First-principles data

1. TiTaSi₂ [Pmc2₁]: GGA-PBEsol (remark: doubtful) total DOS at the Fermi energy 0.457 states/eV per atom
2. ordered Mg₀.₂₅Zn₀.₇₅O [Pm3̄m], neutral magnesium vacancy (V_Mg), 32-atom cell: GGA-PBEsol (remark: doubtful: the moment doesn't fit the electron count, so bands are partly filled on this k-mesh) theoretical largest gap near EF 1.264 eV, theoretical HOMO-LUMO gap 0.000 eV; vs experimental value: Mg0.25Zn0.75O (alloy, P63mc): band gap = 3.83 eV (film, optical absorption)
3. V₂Ta₃C₅(001) slab [Immm], 7.7 Å film: GGA-PBEsol density of electronic states g(E) within roughly 0.2 eV on either side of the Fermi level 0.526 states/eV per atom
4. fcc platinum: r²SCAN (remark: doubtful) density of electronic states g(E) within roughly 0.4 eV on either side of the Fermi level 1.483 states/eV per atom